Compound	Symmetry	System	measured	Theory	Computed minimum direct band gap [eV]
AlAs	-	under uniaxial strain of -2.4% in the [110] direction	unstrained AlAs (F-43m): smallest direct gap = 3.0 eV (300 K)	GW (G0W0 from PBEsol)	2.799
BN	F-43m, cubic	under uniaxial strain of -3% in the [110] direction	BN (hexagonal (h-BN), P63/mmc): smallest direct gap = 6.4 eV (film, 300 K, photocurrent spectroscopy)	GGA-PBE	8.275
InAl3As4	P-43m, cubic	-	-	GGA-PBEsol	1.305
β-cristobalite SiO2	I-42d, tetragonal	-	SiO2 (P42/mnm): optical gap = 8.75 eV (single crystal, 290 K, optical absorption threshold)	PBE0	8.375